With AM05, we obtain for ScAgO2 [P63/mmc] a computed band gap E_g of 2.18 eV. Experiment gives ScAgO2 (R-3m) an optical gap of 3.8 eV (powder, diffuse reflectance).
Calculations on rock-salt MgO (under an applied pressure of 4.5 GPa) with LAK yield a computed band gap E_g of 6.22 eV. Experiment gives MgO (rock-salt, Fm-3m) at ambient pressure a band gap of 7.8 eV (approximate).
With DFT (PBEsol), we obtain for YAlGe [I41md, tetragonal] a V/N of 20.4 Å^3/atom. Experimentally, YAlGe (Cmcm) has a volume of 20.31 Å³/atom (diffraction).
Calculations on zinc-blende BeTe with DFT (PBEsol) yield a unit-cell edge length a of 5.607 Å, a mass density of 5.147 g cm⁻³, a mean NN distance of 2.428 Å, a shortest Te–neighbor distance in the first coordination shell of 2.428 Å and a largest Te–ligand distance in the first coordination shell of 2.428 Å. When it is measured, a = 5.61 Å (sphalerite) and the density is 5.09 g/cm³.
Calculations on AgAl4 [I4/m] (on the lattice of CuAl4) with PBE+D2 yield a N(E) within ~0.2 eV of E_F of 0.337 states/eV per atom.
With DFT (PBEsol), we obtain for B2 CoAl [Pm-3m] a maximum phonon frequency at Γ (simulation cell) of 399.9 cm⁻¹, a Poisson's ratio (Hill) of 0.237, a polycrystalline longitudinal sound velocity of 7.526 km s⁻¹, a polycrystalline transverse sound velocity of 4.418 km s⁻¹ and an elastic-constant Debye temperature T_D of 650.9 K. Experiment gives it a Debye temperature of 630 K (calorimetric, adiabatic low-temperature calorimetry).
With DFT (PBEsol), we obtain for Nb3TaN4 [P-6m2] a V/N of 10.4 Å^3/atom.
With GLLB-SC, we obtain for SrHgO2 [R-3m, rhombohedral] a computed band gap E_g of 4.58 eV.
With DFT (PBEsol), we obtain for rock-salt CaTe [Fm-3m, cubic] a Poisson's ratio (Hill) of 0.241, a polycrystalline longitudinal sound velocity of 4.085 km s⁻¹, a polycrystalline transverse sound velocity of 2.385 km s⁻¹ and an elastic-constant Debye temperature T_D of 250.1 K.
With PET-MAD-S 1.6+D3(BJ) (machine-learned potential), we obtain for NaInSe2 [R-3m, rhombohedral] ((0001) plane strained biaxially by +2.4%) an E_strained − E_unstrained of 8.976 meV per atom and a ⟨σ_∥⟩ (tension positive) of 2.481 GPa.
With SevenNet-0 (machine-learned potential), we obtain for ordered Hf0.25Zr0.75N [P4/mmm, tetragonal] an elastic constant C44 of 75.72 GPa, a Poisson's ratio (Hill) of 0.334, a polycrystalline longitudinal sound velocity of 6.789 km s⁻¹, a polycrystalline transverse sound velocity of 3.391 km s⁻¹ and an elastic-constant Debye temperature T_D of 492.8 K.
Calculations on YSeH [P-6m2, hexagonal] with MACE-MPA-0+D3(BJ) (machine-learned potential) yield a V/N of 16.4 Å^3/atom.
Calculations on PbAg2S2 [P-3m1, trigonal] with PET-OMat-S (machine-learned potential) (remark: without LO-TO splitting) yield a top zone-centre optical mode of 231 cm⁻¹.
With rev-vdW-DF2, we obtain for KTaO3 [Pm-3m, cubic] ((001) plane strained biaxially by +0.75%) an E_strained − E_unstrained of 2.258 meV per atom and a ⟨σ_∥⟩ (tension positive) of 3.532 GPa.
With DFT (PBEsol), we obtain for zinc-blende SiGe [F-43m] a unit-cell edge length a of 5.557 Å, a mass density of 3.898 g cm⁻³, a mean NN distance of 2.406 Å, a shortest Si–neighbor distance in the first coordination shell of 2.406 Å and a largest Si–ligand distance in the first coordination shell of 2.406 Å.
With revPBE, we obtain for HfTaC2 [P4/mmm, tetragonal] a N(E) within ~0.2 eV of E_F of 0.271 states/eV per atom and a ⟨v_F⟩ of 7.931 10⁵ m/s.
Calculations on fcc Cu (under uniaxial strain of +3% in the [111] direction) with PBE+D3 yield an in-plane ρ_0 × λ (⊥ c) of 6.607 10⁻¹⁶ Ω m², an out-of-plane (c-axis) ρλ product of 6.675 10⁻¹⁶ Ω m², an E_strained − E_unstrained of 6.068 meV per atom and an applied uniaxial stress (σ > 0 for tension) of 5.922 GPa.
With Tersoff (force field), we obtain for Ge5Si [P3m1, trigonal] ((11-20) plane strained biaxially by +2.25%) an E_strained − E_unstrained of 12.07 meV per atom and a ⟨σ_∥⟩ (tension positive) of 3.728 GPa.
With DFT (PBEsol), we obtain for AlNbO4 [C2/c] an avg. NN distance at the Al site (8 neighbors) of 2.182 Å.
With AM05, we obtain for cooperite (PtS) ((001) plane strained biaxially by -1%) an E_strained − E_unstrained of 1.873 meV per atom and a ⟨σ_∥⟩ (tension positive) of -1.584 GPa.
With DFT-LDA, we obtain for Pb2Si [Fm-3m] a N(E) within ~0.2 eV of E_F of 0.431 states/eV per atom and a ⟨v_F⟩ of 8.226 10⁵ m/s.
With DFT (PBEsol), we obtain for CsCl-type PdCa [Pm-3m] a ρ(300 K) of 7.8 uOhm cm.
Calculations on Cs2AgBiCl6 double perovskite [Fm-3m] (at 1 GPa) with DFT-LDA yield an electron effective mass m* of 0.36 m0.
With DFT (PBEsol), we obtain for rutile SnO2 ((001) plane strained biaxially by -2%) a bulk elastic modulus of 218 GPa. In the lab, unstrained SnO2 (P42/mnm) shows a bulk modulus of 212.3 GPa (adiabatic).
Calculations on BGaAl2N4 [I-4] with PET-OMat-S (machine-learned potential) yield an arithmetic mean of the Voigt and Reuss shear moduli of 145.7 GPa, an E_VRH of 356.7 GPa, an elastic constant C11 of 348.9 GPa, an elastic constant C12 of 149.2 GPa, an elastic constant C13 of 153.5 GPa and an elastic constant C33 of 332.0 GPa.
Calculations on hexagonal close-packed Zr (under an applied pressure of 4 GPa) with DFT (r2SCAN) yield a ρ(300 K) of 41.2 uOhm cm. Measurements on Zr (α hcp, P63/mmc) at ambient pressure find a resistivity of 40 μΩ cm.
With DFT (r2SCAN), we obtain for RuO2 [P42/mnm, tetragonal] ((001) plane strained biaxially by +1%) a V/N of 10.5 Å^3/atom. In the lab, unstrained RuO2 (P42/mnm) shows a volume of 10.46 Å³/atom (diffraction).
With DFT (PBEsol), we obtain for Li5Sn2 [R-3m, rhombohedral] a N(E) within ~0.2 eV of E_F of 0.169 states/eV per atom.
Calculations on zinc-blende ZnSe [F-43m, cubic] (under uniaxial strain of -2% in the [111] direction) with DFT (PBE) yield an E_strained − E_unstrained of 2.451 meV per atom and an applied uniaxial stress (σ > 0 for tension) of -1.610 GPa.
Calculations on IrCu [P-6m2, hexagonal] with DFT (r2SCAN) yield a ρ(300 K) of 23.0 uOhm cm.
With DFT (PBEsol), we obtain for Si2GeSn [P-4m2] (+2% biaxial strain in the (001) plane) an elastic-constant Debye temperature T_D of 361.6 K.
Calculations on HfNbCN [I41md, tetragonal] (at the lattice parameters of TiNbCN) with DFT (PBEsol) yield a ρ(300 K) of 15.5 uOhm cm.